[r²SCAN+SOC] Zr2AgAl2 in P4/mbm, (100) surface, 9.9 Å film (remark: doubtful: it includes the strain energy of another functional's geometry): specific surface energy = 1.9 J/m2
[DFT-LDA] ScCo4Al8 in I4/mmm, neutral Al-on-Co antisite, 26-atom cell: average DOS within approximately ±0.4 eV of the Fermi level = 0.569 states/eV per atom
[HSE06 hybrid DFT] tetragonal Sr2CaAl7 in #115: average DOS within approximately ±0.4 eV of the Fermi level = 0.303 states/eV per atom
[HSE03] hcp Li in P63/mmc: theoretical band gap = 0.0 eV [expt.: Li (bcc, Im-3m): band gap 0 eV (a metal, no gap)]
[mBEEF] monoclinic W2HfTiSi2Ge6 in #5: average DOS within approximately ±0.4 eV of the Fermi level = 0.347 states/eV per atom
[HISS] tetragonal Ta3Nb4Mn in #123, (110) surface plane, slab thickness = 4.5 Å: theoretical band gap = 0.0 eV
[r²SCAN+SOC] tetragonal SnSi2Ge3 in #115, substitutional Sb on the Ge site (site 2 of 4), site fraction 1/12: substitution energy E_sub = 1.0 eV
[r²SCAN+SOC] orthorhombic CaAuZn2 in #63: formation energy per atom = -0.5 eV atom⁻¹
[DFT (PBEsol)] tetragonal Ir4Ni5 in #139, neutral Ni monovacancy (next to 8 Ir and 4 Ni), 27-atom host supercell, Ni-rich regime: energy of formation = 1.5 eV
[DFT-LDA] cubic TiMnPtAl in #216, (110) surface plane, slab thickness = 6.3 Å: vacuum work function = 4.4 eV
[DFT-LDA] monoclinic Sc4GeTe4 in #12, (110) surface plane, slab thickness = 7.6 Å: theoretical band gap = 0.5 eV
[r2SCAN meta-GGA] orthorhombic sodium carbide (NaC) in #71: cell parameter a = 4.122 Å, b lattice parameter = 5.401 Å, unit-cell edge length c = 6.320 Å [expt.: a = 4.189, b = 5.386, c = 6.401 Å (diffraction, on the paper's own axes)]